* BiCdO2Cl [P21/m]: r²SCAN+rVV10 volume per atom 18.5 Å^3/atom [experiment: volume = 18.65 Å³/atom (293 K, diffraction)]
* FeCl2 [Pnnm]: r²SCAN+U computed band gap 3.09 eV
* CuAuS [I4/mmm], spin-restricted: DFT-HSE06 computed minimum direct band gap 0.58 eV, mass per unit volume 7.59 g/cc
* U4Ru7Si6 [Im-3m]: DFT-PBE ΔHf -0.65 eV atom⁻¹
* rock-salt RbF [Fm-3m]: B3LYP computed minimum direct band gap 7.74 eV, mass per unit volume 3.68 g/cc [experiment: band gap = 10.3 eV (NaCl structure), density = 3.8665 g/cm³ (NaCl structure)]
* LiLaS2 [R-3m]: r²SCAN+rVV10 mass per unit volume 3.81 g/cc, E_compound − E_competing phases 66 meV per atom, cohesive energy (E_coh) 5.09 eV atom⁻¹
* D019 LaAl3: DFT-r2SCAN compression modulus 65 GPa [experiment: bulk modulus = 63 GPa (high-pressure equation of state)]
* Lu3BO6 [Cmc21]: DFT-PBE volume per atom 11.8 Å^3/atom